{"formula": "3R-WS2", "sg": "R3m", "case": "sheet, 2 layers", "experimental value": "WS2 (R3m): ionisation energy = 5.74 eV (film, 1 layer)", "xc": "r2SCAN+rVV10", "remark": "doubtful", "valence band maximum below the vacuum level [eV]": 5.41}
{"formula": "NaLaTi2O6", "sg": "I-42m", "case": "Nb substituting for Ti, 25% Nb", "xc": "DFT (r2SCAN)", "calculated largest eigenvalue gap in the neighborhood of the Fermi level [eV]": 2.693, "calculated HOMO-LUMO gap [eV]": 0.000}
{"formula": "Al2NP(11-20) slab", "sg": "R3m", "case": "film thickness 8.6 Å", "xc": "hybrid DFT (HSE06)", "calculated minimum direct band gap [eV]": 1.803}
{"formula": "Ge3Si3N8", "sg": "P-6", "case": "B_Si defect, 1 in every 6 substituted", "xc": "DFT (LDA)", "ΔE_sub [eV]": 2.90}
{"formula": "GaInS2", "sg": "P6_3mc", "case": "free-standing 2D crystal, N = 2 layers", "xc": "HSE06+D3(BJ)", "remark": "doubtful", "EA [eV]": 4.46}
{"formula": "GaAl3Te2Se2", "sg": "C2", "xc": "DFT (LDA)", "remark": "doubtful: it includes the strain energy of another functional's geometry", "formation enthalpy [eV/atom]": -0.25}
{"formula": "Se", "sg": "P3_121", "experimental value": "volume = 26.10 Å³/atom (diffraction)", "xc": "PET-MAD-S 1.6+D3(BJ) (machine-learned potential)", "remark": "doubtful: it relaxed to a cell whose proportions differ from the given one's by over 8%", "average volume per atom [Å³/atom]": 27.6}
{"formula": "SnZnTe2", "sg": "R3m", "case": "Cu substituting for Zn, 1 in 7", "xc": "r2SCAN+D3(BJ)", "ΔE_sub [eV]": 0.94}
{"formula": "ZnTe(110) slab", "case": "film thickness 13.1 Å", "experimental value": "surface energy = 0.56 J/m² ((110) face, fracture energy, fracture experiments)", "xc": "DFT (r2SCAN)", "surface energy per unit area [J/m2]": 0.32}
{"formula": "Ga3As2Sb", "sg": "Imm2", "xc": "DFT-PBEsol", "formation enthalpy [eV/atom]": -0.23}
{"formula": "rutile SnO2(100) slab", "case": "film thickness 9.5 Å", "experimental value": "SnO2 (P42/mnm): electron affinity = 4.3 eV", "xc": "PW91", "EA [eV]": 6.45}
{"formula": "Sn4S5Se3", "sg": "P1", "case": "P_S defect (site 5 of 5), 1 in every 10 substituted", "xc": "optB86b-vdW", "total spin moment per cell [μB]": 1, "largest local magnetic moment (spin contribution) [μB]": 0.199}
{"formula": "SnSiO4", "sg": "I4_1md", "xc": "DFT (r2SCAN)", "CBM effective mass [m₀]": 0.30}
{"formula": "GeSi3", "sg": "P3m1", "case": "(11-20) surface, 3.9 Å film, hydrogen-capped", "xc": "DFT-PBEsol", "EA [eV]": 2.76}
{"formula": "Cr2VO6", "sg": "P4_2/mnm", "case": "Nb_V defect, 1 in every 4 substituted", "xc": "DFT (r2SCAN)", "remark": "doubtful: it includes the strain energy of another functional's geometry", "ΔE_sub [eV]": -1.36}
{"formula": "PtNiSi2", "sg": "P4mm", "case": "(110) surface, 9.2 Å film", "xc": "DFT (LDA)", "surface energy per unit area [J/m2]": 0.98}
{"formula": "SiC(11-20) slab", "sg": "P-6m2", "case": "film thickness 6.2 Å", "experimental value": "bulk SiC (3C): band gap = 2.3 eV (indirect; same value listed for 0 K and room temperature)", "xc": "HSE03", "calculated energy band gap [eV]": 1.23}
{"formula": "Ti2SiGe(010) slab", "sg": "Cmmm", "case": "film thickness 4.3 Å", "xc": "DFT-PBEsol", "surface energy per unit area [J/m2]": 1.12}
{"formula": "SiO2", "sg": "P1", "case": "B substituting for Si (site 2 of 4), 1 in 8", "xc": "DFT-PBE", "total spin moment per cell [μB]": 1, "largest local magnetic moment (spin contribution) [μB]": 0.232}
{"formula": "GaAlIn2P3As", "sg": "Cm", "xc": "DFT-PBEsol", "average volume per atom [Å³/atom]": 23.3}
{"formula": "Zr3HfO8", "sg": "P1", "xc": "TPSS", "CBM effective mass [m₀]": 1.84}
{"formula": "ScGaO3", "sg": "Cm", "case": "Ga_Sc[0] defect (6-fold site), supercell of 30 atoms", "xc": "PBE0+D3(BJ)-ATM", "calculated largest eigenvalue gap in the neighborhood of the Fermi level [eV]": 4.977, "calculated HOMO-LUMO gap [eV]": 4.977}
{"formula": "Al2ScYO6", "sg": "R3", "xc": "rSCAN", "remark": "doubtful", "hole conductivity effective mass (directional harmonic mean) [m₀]": 1.802}
{"formula": "TaTiSiGe", "sg": "Pmm2", "case": "V_Si[0] defect (8-fold site), pure-element reservoirs, 32-atom supercell", "xc": "PET-OMat-S (machine-learned potential)", "formation energy [eV]": 2.12}
{"formula": "MoSe2", "case": "free-standing 2D crystal", "xc": "DFT-PBE", "EA [eV]": 3.67}
{"formula": "ScMnNi2P2", "sg": "Pmc21", "case": "(010) surface, 6.9 Å film", "xc": "DFT-PBE", "remark": "doubtful: it includes the strain energy of another functional's geometry", "surface energy per unit area [J/m2]": 1.78}
{"formula": "rh-In2O3(0001) slab", "case": "film thickness 9.7 Å", "experimental value": "bulk In2O3 (Ia-3): band gap = 2.6 eV", "xc": "AM05", "calculated minimum direct band gap [eV]": 1.523}
{"formula": "Ni4Pd3Pt2Fe3", "sg": "P2/m", "xc": "DFT (LDA)", "DOS within ~0.4 eV of E_F [states/eV per atom]": 0.960, "spin polarization near the Fermi level [%]": -52.34, "largest local magnetic moment (spin contribution) [μB]": 3.055}
{"formula": "AlBi2TiO6(11-20) slab", "sg": "R-3", "case": "film thickness 8.3 Å", "xc": "DFT-PBEsol", "surface energy per unit area [J/m2]": 0.83}
{"formula": "Co2Fe2Mn(001) slab", "sg": "C2/m", "case": "film thickness 9.1 Å", "xc": "DFT-PBE", "DOS within ~0.2 eV of E_F [states/eV per atom]": 1.006, "spin polarization near the Fermi level [%]": -11.98, "largest local magnetic moment (spin contribution) [μB]": 2.774}
{"formula": "hexagonal TiZnO3", "case": "Sc_Ti defect, 1 in every 8 substituted", "xc": "DFT-PBE", "total spin moment per cell [μB]": 0.906, "largest local magnetic moment (spin contribution) [μB]": 0.057}
{"formula": "Pt2Nb", "sg": "Immm", "xc": "DFT-PBE", "formation enthalpy [eV/atom]": -0.71}